First-principles data

CHf2N in No. 123; rev-vdW-DF2; density of states within about 0.4 eV of the Fermi energy: 0.216 states/eV per atom
SnO (tin monoxide) in No. 31; PBE+D3(BJ); cell length a: 3.351 Å; length of lattice vector b: 5.723 Å; unit-cell parameter c: 3.867 Å; ρ_calc: 6.034 g cm⁻³; average nearest-neighbor distance: 2.153 Å; mean spacing of neighbouring layers: 5.723 Å [experiment: SnO (cubic or tetragonal): density 6.446 g/cm³]
rutile titanium dioxide(100) surface in No. 136, 6.9 Å film; PBEsol; surface formation energy: 0.9 J/m2 [experiment: TiO2 (rutile, P42/mnm): mean surface energy 2.2 J/m² (anhydrous surface)]
NaBS2 (sodium metathioborate) in No. 14; PBEsol; computed lowest direct bandgap: 2.007 eV
alpha-cristobalite silica(100) surface in No. 92, 7.5 Å film; PBEsol; computed lowest direct bandgap: 5.505 eV [experiment: bulk SiO2 (P42/mnm): optical gap 8.75 eV (single crystal, 290 K, optical absorption threshold)]
NiSeTe in No. 156; LDA; density of states within about 0.2 eV of the Fermi energy: 0.479 states/eV per atom; Fermi-surface average of vF: 5.607 10⁵ m/s
Ag2GaLi(110) surface in No. 225, 9.0 Å film; revPBE (remark: doubtful); density of states within about 0.2 eV of the Fermi energy: 0.271 states/eV per atom
SeTeW, neutral Va_Te center in a sheet, 36-atom cell; PBE (remark: doubtful); ionization potential (IP): 4.8 eV
Hf2NbO8W in No. 6; LDA; formation energy per atom: -3.2 eV/atom
BiSb2ScSe3Te3 in No. 6, 2D sheet, 2 layers; r2SCAN+rVV10; computed VBM–CBM gap: 0.3 eV
BiSbSTe2, As substituting for Te (next to 3 Sb) in a sheet, 7.14% As; PBE (remark: doubtful: the k-mesh, or the interpolation on it, may be too coarse); work function φ: 4.6 eV
CdI2-type magnesium bromide, neutral Va_Mg center, under -0.5% of biaxial strain in the (0001) plane, 27-atom cell; PBE+D3(BJ); net spin magnetisation per cell: 2 μ_B; largest local spin magnetic moment μ_spin: 0.214 μ_B
AlNW2(10-10) surface in No. 194, 12.3 Å film; PET-MAD-S 1.6 (machine-learned potential); surface formation energy: 2.9 J/m2
Al3InO6 in R3; SevenNet-l3i5 (machine-learned potential); formation energy per atom: -2.6 eV/atom
WMoSe4 in P-6m2, neutral Se interstitial, 24-atom cell; optB88-vdW; computed widest DOS gap near the Fermi level EF: 0.253 eV; computed E_gap (HOMO-LUMO): 0.000 eV [experiment: Mo0.5W0.5Se2 (monolayer, P63/mmc): optical gap 1.63 eV (monolayer, 12 K, photoluminescence)]
ordered W0.5Mo0.5N(11-20) surface in No. 156, 7.2 Å film; PBE (remark: doubtful: it includes the strain energy of another functional's geometry); surface formation energy: 1.3 J/m2
wurtzite zinc sulfide(10-10) surface, 6.6 Å film; PBE (remark: doubtful: it includes the strain energy of another functional's geometry); surface formation energy: 0.4 J/m2
AgCoCu3(010) surface in No. 44, 5.4 Å film; PBEsol; net magnetic moment μ: 0.4 μ_B/atom
C4CrTi4V in No. 12; r²SCAN; density of states within about 0.4 eV of the Fermi energy: 0.517 states/eV per atom
Al2Ru(110) surface in No. 139, 17.8 Å film; r²SCAN; surface formation energy: 1.9 J/m2
hexagonal barium titanate, neutral Ti_i center, 30-atom cell; PBE; maximum atomic displacement in the host lattice: 0.602 Å
MoReS2Te2 in Imm2, Sb substituting for Re, 1 in 4; revTPSS (remark: doubtful: it includes the strain energy of another functional's geometry); ΔE_sub: 1.9 eV
C54 TiGe2 in Fddd, (001) surface, 11.0 Å film; LDA; density of states within about 0.2 eV of the Fermi energy: 0.767 states/eV per atom
rock salt zinc oxide; PBE; polycrystalline shear modulus in the Voigt-Reuss-Hill approximation: 61.07 GPa; isotropic Young's modulus in the Voigt–Reuss–Hill (VRH) scheme: 163.1 GPa; elastic stiffness coefficient c11: 217.1 GPa; elastic stiffness coefficient c12: 139.6 GPa; elastic stiffness coefficient c44: 82.82 GPa; Poisson's ratio (Voigt–Reuss–Hill average): 0.336 [experiment: ZnO (P63mc): shear modulus 44.2 GPa; ZnO (hexagonal, P63mc): Young's modulus 122 GPa (polycrystal, 293 K), Poisson's ratio 0.358 (293 K, polycrystal average from single-crystal data)]